formula	space group	case	theory	remark	result	measured
ordered Mg1.5Hg0.5Au	#123	-	r2SCAN	-	formation energy per atom -0.49 eV atom⁻¹	-
Al2MoO6	#136	(110) facet	r2SCAN	-	E_vac − E_VBM 7.49 eV	-
Mn2FeTaO6	#146	-	derived from displacements and Berry phases for the dielectric response (r2SCAN+U)	-	average frequency ω_avg of the polar lattice vibrations 259 cm-1	-
ordered Mg0.5Hg0.5Sn0.5Si0.5P2	#82	(101) facet	r2SCAN	may be polar	E_surf 0.79 J/m2	-
TiGeTe6	C2/m	(10-1) surface	r2SCAN+rVV10	-	E_surf 0.25 J/m2	-
MgZr3Zn4	#139	-	r2SCAN	-	ρ 6.50 g/cm³; energy relative to competing phases 13 meV/atom; total DOS at the Fermi energy 0.34 per eV per atom	-
Sr2VBr6	#12	temperature: 300	Boltzmann equation in r2SCAN+U+rVV10	without scattering by spins	average lattice thermal conductivity at room temperature from the Boltzmann transport equation with r2SCAN+U 1.79 W/m-K; minimum over directions of the lattice thermal conductivity κ_l at room temperature from Boltzmann transport using r2SCAN with a Hubbard U correction 0.97 W/m-K	-
B2 CoGa	#221	-	PBEsol	-	mean atomic volume 11.4 Å^3/atom	volume 11.92 Å³/atom (diffraction)
Y3InSe6	#36	-	HSE06	-	calculated smallest valence-to-conduction band separation at the same k-point 2.49 eV	-
PbGe(BO3)2	R-3	-	r2SCAN	-	mean atomic volume 11.0 Å^3/atom	-
CaRh6B4	P6/mmm	-	r2SCAN	-	formation energy per atom -0.48 eV atom⁻¹	-
YNiC2	#38	-	r2SCAN	-	relative width of the superconducting gap distribution on the Fermi surface in r2SCAN, with any spin-orbit coupling correction 40 %; r2SCAN London penetration depth λ_L in the clean limit, including any SOC correction 76 nm; r2SCAN superconducting coherence length in the clean limit, including any spin-orbit correction 184 nm; λ × mean-squared phonon energy from r2SCAN (SOC correction included, if any) 981 meV²; logarithmic average phonon frequency ω_log in r2SCAN, including any spin-orbit correction 24.6 meV	-
Ag2BeSnS4	#82	bands: hse06, direction: fastest, kelvin: 300, field: 20, length: 50	ensemble Monte Carlo (on r2SCAN's valleys corrected by HSE06)	-	peak drift velocity v_p of electrons 1.60 10⁷ cm/s; electric field to reach 90% of the maximum electron drift velocity 46 kV/cm; threshold field E_th for peak electron velocity 66 kV/cm; electron velocity roll-off from the peak field E_p to 2E_p 23 %; electron drift velocity v_d at E = 20 kV/cm 0.843 10⁷ cm/s; ensemble-averaged electron energy at a field strength of 20 kV/cm 0.055 eV	-
AgZnGaTe3	#20	(130) facet	r2SCAN+rVV10	-	E_surf 0.41 J/m2	-
In4Se3	#58	-	AMSET without the carriers' screening of phonons (r2SCAN's bands fitted to HSE06's, with spin-orbit coupling)	-	fraction of hole scattering due to polar phonons in the pure crystal at 600 K 94 %; p-type power factor anisotropy at 600 K (AMSET, best-axis peak over worst-axis value at the same doping) 3.1; doping-optimised p-type AMSET power factor along the most favourable axis at 600 K 6.4 μW/(cm K²); p-type conductivity at p = 10¹⁹ cm⁻³ and 600 K (AMSET) 56 S/cm; AMSET carrier mobility at a p-type doping level of 10¹⁹ cm⁻³ and T = 600 K 35 cm²/Vs	-
Ba2NiUO6	#225	-	r2SCAN+U	-	calculated smallest valence-to-conduction band separation at the same k-point 1.65 eV; bandgap calculated with spin–orbit coupling (SOC) 1.43 eV	-
Sc3SnO	#127	-	r2SCAN	-	total magnetic moment per atom 0.00 μB/atom	-
NaSi2N3	Cmc21	-	MPB, on r2SCAN with the gap of HSE06	-	minimum pitch between two waveguides at 633 nm 1189 nm	-
Ta5Sb4	#87	-	r2SCAN	-	ρ 12.18 g/cm³; energy relative to competing phases -36 meV/atom; cohesive energy 5.76 eV atom⁻¹; total DOS at the Fermi energy 0.40 per eV per atom	-
orthorhombic SrSnO3	#62	-	an optimally tuned hybrid with spin-orbit coupling	-	calculated band-gap energy 4.39 eV	band gap 3.9 eV (powder, 295 K, UV-Vis-NIR reflectance)
SrTi4O9	#59	(100) facet	r2SCAN	-	E_surf 0.87 J/m2	-
Zr6CI12	#148	(41-53) facet	r2SCAN	-	E_surf 0.06 J/m2	-
TaNb2C3	#12	(10-1) facet	r2SCAN	-	E_surf 1.61 J/m2	-
Co2ZnSi	#225	-	r2SCAN	-	formation energy per atom -0.24 eV atom⁻¹	-